## Zn$_{3}$Hg$_{3}$SeTe$_{5}$ (space group Pmm2)
r2SCAN+D4 results
formation energy per atom: -0.4 eV/atom

## BaMg$_{3}$ (space group Pmmm)
PBEsol results
density of states within about 0.2 eV of the Fermi energy: 0.790 states/eV per atom
orientationally averaged unscreened plasma frequency: 4.760 eV
direction-averaged ρλ: 14.09 10⁻¹⁶ Ω m²

## LuScGa$_{4}$S$_{8}$ (space group C2/m)
PBEsol results
density: 4.431 g cm⁻³
mean nearest-neighbour (NN) spacing: 2.398 Å
unit-cell parameter a: 12.83 Å
unit cell dimension b: 7.268 Å
lattice parameter c: 7.406 Å
cell angle beta (conventional cell): 125.0 °

## RbKAuAs (space group Ama2)
PBEsol results
remark: doubtful
directionally averaged hole effective mass (harmonic mean): 1.628 m₀

## Sc$_{3}$Ru$_{2}$Tl (space group P4/mmm)
PET-OMAD-S (machine-learned potential) results
remark: without LO-TO splitting
top zone-centre optical mode: 319 cm^-1

## In$_{3}$GaAs$_{3}$Sb (space group Pm), +1.5% uniaxial strain along [001], other dimensions held
SOGGA11 results
strain energy: 1.462 meV per atom
uniaxial stress (tension positive): 1.228 GPa

## B$_{3}$AsPSb (space group Cm)
r2SCAN results
density: 5.040 g cm⁻³
mean nearest-neighbour (NN) spacing: 2.031 Å
As–neighbour distance averaged over the 4 closest atoms: 2.085 Å
P–neighbour distance averaged over the 4 closest atoms: 1.994 Å

## Ba2Sr2Zn4Si3Ge (space group I4mm)
PET-OMAD-S (machine-learned potential) results
volume: 24 Å3/atom

## AgCoPd2As2 (space group P-4m2)
PET-OMat-S (machine-learned potential) results
formation energy per atom: 0.0 eV/atom

## Mn2FePd (space group Pmm2), at 4 GPa
WC results
spin polarization near the Fermi level: -56.76 %
maximum spin magnetic moment on a single atom: 3.360 μB

## NbS (space group P-6m2), +2% biaxial strain in the (10-10) plane, other dimensions held
WC+SOC results
density of states within about 0.2 eV of the Fermi energy: 0.681 states/eV per atom
average v$_{F}$: 5.331 10⁵ m/s

## Na2ThBr3Cl3 (space group P31m)
r2SCAN+D3(BJ)-ATM results
volume: 31 Å3/atom

## zinc-blende AlAs (space group F-43m), -1.5% uniaxial strain along [110]
r2SCAN results
calculated band gap: 1.7 eV
measured: unstrained AlAs (zincblende, F-43m): band gap 2.15 eV (300 K, indirect, excitonic gap, photoluminescence)

## KHS (space group I4mm)
HSE06 results
calculated minimum vertical band gap: 3.962 eV

## zirconium triselenide (space group P2$_{1}$/m), +1.5% biaxial strain in the (001) plane
GFN1-xTB (tight binding) results
remark: without LO-TO splitting
top zone-centre optical mode: 254 cm^-1
measured: unstrained ZrSe3 (monoclinic quasi-1D ZrSe3, P21/m): highest zone-centre phonon 302 cm⁻¹ (300 K, Raman scattering)

## Ag$_{2}$ZnPbTe$_{4}$ (space group I$\bar{4}$2m), at 4 GPa
LDA results
lowest optical phonon frequency at Γ (imaginary shown as negative): 18.12 cm^-1